Calculated properties

K2S3Ti (Cmcm) was studied in r2SCAN+rVV10, where its volume equals 25.9 Å³ per atom.

Measurements on CaSnSiO5 (C2/c) find a volume of 12.13 Å³/atom (300 K, diffraction). Within r²SCAN, CaSnSiO5 (C2/c) is found to have a volume of 12.2 Å³ per atom.

Within r2SCAN+rVV10, Ba$_3$N (P6$_3$/mcm, no. 193) is found to have a volume of 44.7 Å³ per atom.

Within r2SCAN+D4, BiAgSeS (Pmn2$_1$, no. 31) is found to have a volume of 23.7 Å³ per atom.